LDA gives a two-dimensional crystal of WS2 [P6_3/mmc] (1L) a calculated bandgap of 2.0 eV. In experiments on WS2 (2H monolayer, P63/mmc), the optical gap is 1.95 eV (monolayer, film, 280 K, photoluminescence).
WC gives the (11-20) Y2CoAgSb2 surface [R3m] (6.8 Å slab) a calculated bandgap of 0.0 eV.
PBE+D3(BJ) predicts that the (010) ordered Ga0.75Al0.25As surface [Cm] (6.1 Å slab) has a calculated bandgap of 0.4 eV. In experiments on Ga0.75Al0.25As (alloy, F-43m), the band gap is 1.81 eV (film, 300 K, direct, reflectivity).
WC gives the (11-20) surface of Na2TaNbO6 [R-3] (8.3 Å film) a calculated bandgap of 2.3 eV.
GW (G0W0@PBE) predicts that In2SeS [Pmn21] has a calculated bandgap of 1.2 eV.
PBE+D3 predicts that a two-dimensional crystal of 4H-GaSe (1L) has a calculated bandgap of 2.2 eV. Experimentally, GaSe (P63mc) has a band gap of 2.3 eV (film, 3 layers, 77 K, scanning tunnelling spectroscopy).
PBE0@PBE predicts that LaSi2NbO8 [I-4m2] has a calculated bandgap of 5.0 eV.
HSE06 predicts that ordered Hf0.75Zr0.25O2 [P-42m] has a calculated bandgap of 6.1 eV.
PBEsol gives the (11-20) PdPtF6 surface [R-3] (5.3 Å slab) a calculated bandgap of 0.0 eV.
HSE06@PBE gives the (100) In3P2As surface [I-4m2] (8.5 Å slab) a calculated bandgap of 1.6 eV.
HSE06 predicts that the (100) In3PAsSb surface [Imm2] (6.5 Å slab) has a calculated bandgap of 0.6 eV.
HSE06@PBE predicts that the (0001) surface of alpha-quartz SiO2 [P3221] (9.1 Å film) has a calculated bandgap of 5.6 eV. Measurements on bulk SiO2 (α-quartz, P3121) find a band gap of 8.9 eV.
r2SCAN predicts that the (111) cubic BaF2 surface [Fm-3m] (18.0 Å slab) has a calculated bandgap of 6.9 eV. When bulk BaF2 (Fm-3m) is measured, the band gap is 10.6 eV (probably a direct gap, at 298 K, by two-photon absorption).
PBEsol gives Nb a calculated bandgap of 0.0 eV. When it is measured, the band gap is 0 eV (a metal, no gap).
PBE+D3(BJ) gives a sheet of TiSnS2Se2 [Cm] (3 layers) a calculated bandgap of 0.0 eV.
PBE+D3(BJ) gives a sheet of BiSbSe2Te [C2/m] (1 layer) a calculated bandgap of 0.9 eV. In the lab, bulk BiSbSe2Te (alloy, R-3m) shows a band gap of 0.16 eV (300 K, onset of infrared transmittance).